Co4Ni3Cu [P-6m2, No. 187] by PBEsol → ρph(300 K) along the most conductive axis 2.65 uOhm cm, mean spin polarization of the phonon-limited electrical conductivity 89 %, magnitude of the average transport spin polarization (electron–phonon scattering only) 89 %, maximum spin polarization of the phonon-limited current over all directions 90 %
Hf2Ti5N9 [C2/m, No. 12] by r2SCAN → magnetic moment per atom 0.00 μ_B/atom
Na2HgGeS4 [Pmn2_1, No. 31] by HSE06 → calculated direct gap Eg^dir 2.48 eV
MgNb6O16 [Pm] by r2SCAN → mean atomic volume 11.8 Å³/atom
HfTi3B4C2 [R3m] by r2SCAN → electron-phonon resistivity at 300 K 6.9 uOhm cm
Li2La2Se3 [R-3m], spin-orbit: if heavy by r2SCAN → ρph(300 K) along the most conductive axis 40.89 uOhm cm, ρ_max/ρ_min over crystal directions 356.83, Ziman resistivity ρe-ph at T = 77 K (r²SCAN plus SOC correction, if any) 12.30 uOhm cm, (1/ρ)(dρ/dT) of the phonon-limited resistivity at 300 K in r2SCAN with any SOC correction 0.347 % per K, electron transport relaxation time τtr at 300 K (Drude model, r2SCAN, incl. any SOC correction) 11.6 fs, bare plasma frequency from the r2SCAN functional, after any correction for spin-orbit effects 2.62 eV
SrBi2O4 [R-3m, No. 166] by HSE06+D3 → calculated direct gap Eg^dir 3.66 eV, crystallographic density Dx 7.24 g/cm³, formation energy with respect to competing phases 78 meV/atom [measured: SrBi2O4 (C2/m): density = 7.392 g/cm³ (from XRD lattice parameters)]
Mg2MnAu3Sb3 [Imm2], temperature: 300 by Boltzmann equation in PET-OMat, on a structure that the potential relaxed and DFT didn't (remark: without scattering by electrons or spins; metallic, and in good metals electrons carry most of the heat; the lattice part leaves out scattering by electrons, so may be too high) → directionally averaged lattice contribution to the thermal conductivity at 300 K (MLFF + BTE) 2.16 W m-1 K-1, lattice thermal conductivity (LTC) along the highest-LTC direction, MLFF-based BTE, 300 K 2.28 W m-1 K-1, LTC in the most thermally resistive direction at 300 K from the phonon Boltzmann equation with MLIP force constants 1.93 W m-1 K-1, κph anisotropy ratio (max/min, 300 K, MLFF + BTE) 1.18, MLIP-BTE average κ_lat at 300 K with no isotope scattering 2.16 W m-1 K-1, lattice contribution to the a-axis thermal conductivity at 300 K (MLFF + BTE) 2.27 W m-1 K-1
Y3S4 [I4/mmm, No. 139] by r2SCAN → current spin polarisation (positive for majority spin) 0.00 %, lowest plasma frequency ωp along any direction 3.01 eV, largest principal value of the plasma frequency tensor 4.04 eV, resistivity–mean free path product 26.8 10⁻¹⁶ Ω m², (ρλ)_min (best transport axis) 24.0 10⁻¹⁶ Ω m², resistivity–mean free path product along the least favorable axis 35.2 10⁻¹⁶ Ω m²
Au4Cd3Zn [P-3m1] by r2SCAN → shear modulus μ 20 GPa, E-modulus 55 GPa
FeAsO4 (ferric arsenate) [Pbcn, No. 60] by r2SCAN+U → E_form -1.54 eV per atom [measured: FeAsO4 (P21/c): formation enthalpy = -899 kJ/mol (298.15 K, calorimetry)]
HfNb2Cu [P4/nmm], (104) surface by r2SCAN → surface energy σ 2.05 J/m^2
Rb3LiF4 [R-3c] by r2SCAN+rVV10 → mean atomic volume 18.9 Å³/atom
La3ThP4 [Pm-3m, No. 221] by r2SCAN → mean atomic volume 27.1 Å³/atom
K3Pb5ThF17 [P1, No. 1], (1 1 -2) surface by r2SCAN → surface energy σ 0.35 J/m^2
BiAsSe3 [Pnma, No. 62] by r2SCAN+rVV10 → shear modulus μ 10 GPa, E-modulus 27 GPa
Zr5Fe24 [I-43m, No. 217] by r2SCAN → magnetic moment per atom 1.98 μ_B/atom
Ir2GaGe [Pmn2_1, No. 31] by r2SCAN+rVV10 → crystallographic density Dx 14.13 g/cm³, formation energy with respect to competing phases 87 meV/atom, cohesive energy (E_coh) 5.87 eV per atom, N(EF) 0.50 per eV per atom
PbHgSe2 [P3m1, No. 156], wavelength: 980, thickness: 1000, diameter: 20, bias: 1, gap: HSE06, bands: hse06 by a photodiode's simulation (drift-diffusion, with HSE06's gap and carriers and r2SCAN+rVV10's spectrum) → photodiode 3 dB bandwidth 1.99 GHz, QE at 980 nm 56 %, bandwidth-efficiency product (BEP) 1.12 GHz, J_sat 572.8 A/cm²
Zn2P2O7 (zinc pyrophosphate) [C2, No. 5] by HSE06 → calculated direct gap Eg^dir 6.33 eV, crystallographic density Dx 3.15 g/cm³, formation energy with respect to competing phases 31 meV/atom [measured: Zn2P2O7 (α, C2/c): density = 4.13 g/cm³ (single crystal, X-ray density, X-ray diffraction)]
Ni7BeGe4 [Pm, No. 6], element: Be by a learned potential, harmonic, on a structure that the potential relaxed and DFT didn't → lowest Γ-point optical phonon frequency from a machine-learned potential (negative if imaginary) 68 cm-1, ω_max(Γ) (MLIP, no LO-TO splitting) 361 cm-1, minimum phonon frequency over cell-doubling q-points with a machine-learned interatomic potential (negative values denote imaginary frequencies) 28 cm-1, largest imaginary phonon frequency from a machine-learning potential (given as negative, 0 if none) 0 cm-1, MLIP maximum phonon frequency 373 cm-1, MLIP-predicted mean phonon wavenumber 188 cm-1
CuGaGeSiAs4 [I-4, No. 82] by HSE06 → calculated SOC-corrected band gap 0.98 eV, formation energy with respect to competing phases -3 meV/atom
BiScTe3 [Pnma, No. 62], temperature: 300 by r2SCAN+rVV10 → c-axis lattice thermal conductivity at 300 K from the Boltzmann transport equation with r2SCAN 0.47 W m-1 K-1
Li2TaSbO6 [R-3] by r2SCAN → calculated direct gap Eg^dir 4.14 eV
La6O8(O2) [P-31m, No. 162] by r2SCAN → magnetic moment per atom 0.00 μ_B/atom
BiCoNbO5 [Pbam, No. 55] by r2SCAN+U → max. atomic moment 2.59 μB, Js 0.00 T, energy change from FM to the most stable non-FM ordering -0.6 meV per magnetic atom
CdB4N4 [P-6m2, No. 187] by r2SCAN+rVV10, for the best-conducting or the mean polarisation → photon energy for an interband contribution of 1 to the imaginary permittivity (light polarized along the best-conducting direction or polarization-averaged) 1.21 eV, lowest plasmon energy (best-conducting or mean polarization) 1.14 eV
Ca2YCu2Si2S [R-3m, No. 166] by r2SCAN → E_form -1.06 eV per atom
Al4C3 [P-3m1], carriers: electrons by full matrix elements in PBEsol, on HSE06's bands → full-matrix-element electron mobility 810 cm2/V·s
KMg2ScS4 [P-3m1], gap: G0W0 by the Bethe-Salpeter equation (on r2SCAN's bands) → lowest singlet exciton binding energy from the Bethe–Salpeter equation 0.607 eV, splitting between the lowest singlet exciton and the first bright exciton 60 meV, E(first non-dark singlet) − E(S1) 60 meV, total oscillator strength f_tot of the first bright exciton 1.92 per nm³, f_osc (first bright exciton, optimal polarization) 2.9 per nm³, energy of the lowest singlet exciton relative to the lowest triplet 34.4 meV
V3MoN4 [Fmm2, No. 42] by phonons alone in r2SCAN, at 300 K → electron mean free path λ at 300 K (r2SCAN) 16.4 nm
Mg3NiO4 [Pm-3m, No. 221], temperature: 300, grain: 20 by Boltzmann equation in r2SCAN+U → mean relative phonon linewidth at 300 K (BTE, r2SCAN+U) 0.87 %, wave-like tunneling fraction of the lattice thermal conductivity at 300 K from the Boltzmann transport equation with r2SCAN+U 1.62 %